{"compound": "Ag₂GeTe₃", "space_group": "Cmc2₁, no. 36", "method": "r2SCAN+rVV10", "net magnetic moment μ [μB/atom]": 0.00}
{"compound": "TiHf₂B₆", "space_group": "P6₃/mmc, no. 194", "method": "r2SCAN meta-GGA", "bulk modulus B0 [GPa]": 255}
{"compound": "InScCs₂F₆", "space_group": "Fm3̄m, no. 225", "method": "HSE06, on r2SCAN's cells", "pressure coefficient of the HSE06 band gap [meV per GPa]": -94.6, "HSE06 band gap volume deformation potential [eV]": 3.59}
{"compound": "Hf3Pt4Sb4", "space_group": "I-42m", "method": "r2SCAN meta-GGA", "calculated density [g/cm3]": 11.87, "energy relative to the most stable decomposition products [meV per atom]": -125, "E_coh [eV atom⁻¹]": 5.69}
{"compound": "Tl2BaCl4", "space_group": "I-42d", "method": "r2SCAN+rVV10", "calculated density [g/cm3]": 5.56, "energy relative to the most stable decomposition products [meV per atom]": 18, "E_coh [eV atom⁻¹]": 3.71}
{"compound": "SnAgTm", "space_group": "P6̄2m, no. 189", "method": "r2SCAN meta-GGA", "atomic volume [A^3/atom]": 22.8}
{"compound": "VMnNaO₄", "space_group": "Cmcm, no. 63", "method": "r2SCAN meta-GGA", "atomic volume [A^3/atom]": 12.3, "expt.": "VMnNaO4 (Pnma): volume 12.49 Å³/atom (293 K, diffraction)"}
{"compound": "WBaON₂", "space_group": "Cmc2₁, no. 36", "method": "r2SCAN meta-GGA", "calculated density [g/cm3]": 7.57, "E_coh [eV atom⁻¹]": 6.03}